DFT results

Task: estimate the GGA-PBE result for the (100) surface of AgIn (C2/m) (7.2 Å film).
Answer: mean distance to the nearest neighbour 2.986 Å, distance between the film's outermost nuclei 5.453 Å and shortest distance between two atoms 2.936 Å

Q: What does r²SCAN give for delafossite silver gallium oxide (R-3m, #166)?
A: The theoretical band gap is 1.1 eV.
When it is measured, the band gap is 2.38 eV (α, delafossite).

Task: estimate the r²SCAN+rVV10 result for chalcopyrite MgSiP2 (I-42d).
Answer: shear modulus (Hill average) 36.88 GPa, Young's modulus (Hill average) 95.94 GPa, elastic constant C11 130.7 GPa, elastic constant C12 55.42 GPa, elastic constant C13 67.93 GPa and elastic constant C33 87.93 GPa

Task: estimate the PET-OMat-S (machine-learned potential) result for neutral Hf(Ti) in tetragonal Sr2HfTiO6 (I4/m, #87) (vs. pure elements, 40 atoms/cell).
Answer: formation energy -1.1 eV

Q: What does HSE06@PBE give for the (100) face of double perovskite strontium magnesium tungstate (I4/m, #87) (slab thickness = 5.5 Å)?
A: The theoretical smallest direct gap is 4.639 eV.
When bulk Sr2MgWO6 (I4/m) is measured, the optical gap is 3.6 eV (at room temperature, from the onset of optical absorption).

Task: estimate the r²SCAN+D3(BJ) result for neutral V(Ga) (3-fold site) in orthorhombic Ga3AsN2 (Cmc21, #36) (periodic cell with 36 atoms).
Answer: net spin moment of the cell 1 μB and largest spin moment on one atom 0.348 μB

Q: What does GGA-PBE give for neutral F(i) in tetragonal ReSTe (I-4m2, #119) (vs. pure elements, 24 atoms/cell)?
A: The formation energy is -1.6 eV.

Q: What does GGA-PBE give for orthorhombic CdZnSnO4 (Pmc21, #26)?
A: The formation energy is -1.4 eV per atom.

Task: estimate the GGA-PBE result for the (001) surface of rock-salt SrO (Fm-3m) (13.0 Å film).
Answer: theoretical band gap 2.4 eV
Experiment gives bulk SrO (Fm-3m) a band gap of 6.0 eV.

Q: What does SevenNet-l3i5 (machine-learned potential) give for neutral V(Si) in trigonal PbSiGe2 (P3m1, #156) (vs. pure elements, 36 atoms/cell)?
A: The formation energy is -0.3 eV.

Task: estimate the GGA-PBE result for the (111) surface of L12 Pd3Fe (Pm-3m) (6.7 Å film).
Answer: density of states within about 0.2 eV of the Fermi level 0.974 states/eV per atom, spin polarisation near the Fermi level -51.54 % and largest spin moment on one atom 3.325 μB

Q: What does r²SCAN give for the (100) surface of In2AlNSb2 (I-4m2) (4.1 Å film)?
A: The work function is 4.4 eV.

Task: estimate the GGA-PBEsol result for LiNbO3-type zinc metastannate (R3c, #161).
Answer: formation energy -1.6 eV per atom

Q: What does GGA-PBEsol give for monoclinic ordered Cd0.2Zn0.8Te (Cm, #8)?
A: The volume is 29 Å³ per atom.

Q: What does r²SCAN+D3(BJ) give for TaSnS4 (P-3m1)?
A: The lattice constant a is 3.518 Å and the lattice constant c is 11.82 Å.

Task: estimate the GGA-PBEsol result for neutral Ag(Cu) in trigonal AgCuAl (P3m1, #156) (periodic cell with 27 atoms).
Answer: density of states within about 0.4 eV of the Fermi level 0.311 states/eV per atom